Q: What does DFT (PBE) give for rhombohedral KAsF₆ (space group R3̄) (+3% [112̄0] uniaxial strain)?
A: The c lattice constant is 7.376 Å, the mass per unit volume is 3.030 g/cm3, the average nearest-neighbor distance ⟨dNN⟩ is 1.914 Å, the smallest first-neighbour distance of fluorine is 1.776 Å, the longest F–neighbour distance in the first coordination sphere is 1.777 Å and the mean transverse strain ε_trans is -0.794 %.
In experiments on unstrained KAsF6 (R-3), c = 7.32 Å (single crystal, single-crystal XRD).

Task: estimate the DFT (PBE) result for TiZrPb₂O₆ (space group I4mm) (remark: doubtful).
Answer: c lattice constant 8.659 Å

Task: estimate the DFT (PBEsol) result for alpha-Zn3P2 (space group P42/nmc) (-2% biaxial strain in the (100) plane).
Answer: c lattice constant 11.00 Å, mass per unit volume 4.914 g/cm3, average nearest-neighbor distance ⟨dNN⟩ 2.325 Å, smallest first-neighbour distance of zinc 2.290 Å, longest Zn–neighbour distance in the first coordination sphere 2.539 Å and out-of-plane strain ε⊥ for the (100) orientation 1.485 %
Experimentally, unstrained Zn3P2 (tetragonal, P42/nmc) has a = 8.097, c = 11.45 Å and a density of 4.55 g/cm³ (286 K).

Q: What does DFT (PBE) give for Co₃Pt₂Fe₂ (space group I4/mmm) (under biaxial strain of +3% in the (100) plane)?
A: The c lattice constant is 25.97 Å, the mass per unit volume is 12.13 g/cm3, the average nearest-neighbor distance ⟨dNN⟩ is 2.565 Å, the smallest first-neighbour distance of iron is 2.611 Å, the longest Fe–neighbour distance in the first coordination sphere is 2.739 Å and the out-of-plane strain ε⊥ for the (100) orientation is -1.819 %.

Q: What does r2SCAN meta-GGA give for Hg₄MgS₅ (space group I4̄) (-1.5% [110] uniaxial strain)?
A: The c lattice constant is 5.932 Å, the mass per unit volume is 6.480 g/cm3, the average nearest-neighbor distance ⟨dNN⟩ is 2.505 Å, the smallest first-neighbour distance of sulfur is 2.445 Å, the longest S–neighbour distance in the first coordination sphere is 2.577 Å and the mean transverse strain ε_trans is 0.604 %.

Q: What does DFT (PBEsol) give for AlInSb₂ (space group P4̄m2) (-1% [100] uniaxial strain)?
A: The c lattice constant is 6.365 Å, the mass per unit volume is 5.048 g/cm3, the average nearest-neighbor distance ⟨dNN⟩ is 2.711 Å, the smallest first-neighbour distance of aluminum is 2.679 Å, the longest Al–neighbour distance in the first coordination sphere is 2.687 Å and the mean transverse strain ε_trans is 0.274 %.

Q: What does DFT (PBE) give for CuCo (space group P6̄m2) (under biaxial strain of -0.8% in the (101̄0) plane)?
A: The c lattice constant is 4.229 Å, the mass per unit volume is 8.943 g/cm3, the average nearest-neighbor distance ⟨dNN⟩ is 2.474 Å, the smallest first-neighbour distance of copper is 2.474 Å, the longest Cu–neighbour distance in the first coordination sphere is 2.560 Å and the out-of-plane strain ε⊥ for the (101̄0) orientation is 0.649 %.

Task: estimate the DFT (PBEsol) result for Nb₃HfN₄ (space group P6̄m2) (under biaxial strain of -2.25% in the (101̄0) plane).
Answer: c lattice constant 10.75 Å, mass per unit volume 10.34 g/cm3, average nearest-neighbor distance ⟨dNN⟩ 2.163 Å, smallest first-neighbour distance of hafnium 2.199 Å, longest Hf–neighbour distance in the first coordination sphere 2.217 Å and out-of-plane strain ε⊥ for the (101̄0) orientation 1.441 %